Simulation summary

At the HSE06+D3(BJ) level, a sheet of WMoS4 (Cmm2) (1 layer) shows a calculated smallest direct gap of 2.200 eV. In experiments on bulk WMoS4 (alloy, P63/mmc), the smallest direct gap is 1.92 eV (80 K, reflectance).

According to DFT (LDA), the (101) face of tantalum manganese silicide (Ta4MnSi) (P4/mcc, tetragonal) (7.8 Å film) has a density of states within about 0.2 eV of the Fermi level of 1.003 states/eV per atom.